formula, symmetry, case, theory, remark, result, expt.
Na3FeF6, P21/c, -, r2SCAN+U, the magnetic order is undecided, net magnetization 0.0 μB per atom, -
Ag2Se, "Cmcm, orthorhombic", without spin polarization, DFT (r2SCAN), -, mean atomic volume 23 Å3/atom, Ag2Se (P212121): volume 19.80 Å³/atom (diffraction)
IrVO4, I41md, -, DFT (r2SCAN), -, mean atomic volume 10 Å3/atom, -
AlRh4Mn2Ge, "P4/nmm, tetragonal", transition: Curie, "PBE force theorem, Monte Carlo", -, Curie temperature from the magnetic force theorem 536 K, -
FeBrCl2, "C2/m, monoclinic", -, r2SCAN+rVV10, -, formation enthalpy -1.0 eV per atom, -
Ni2Mg3La12, "I4/mmm, tetragonal", -, DFT (r2SCAN), -, largest atomic magnetic moment 0.22 μ_B; magnetisation μ0M 0.05 T; unsigned degree of spin polarisation at EF 6 %; FM stabilisation energy against the most favourable competing order 22 meV per magnetic atom, -
Ni2BeSi2, P3m1, -, DFT (r2SCAN), -, formation enthalpy -0.4 eV per atom, -
9R-MnBaO3, -, -, r2SCAN+rVV10, -, D_calc 6.28 g/cm³; cohesive energy Ec 5.55 eV per atom, "MnBaO3 (β, hexagonal, P63/mmc): density 6.07 g/cm³ (pycnometry)"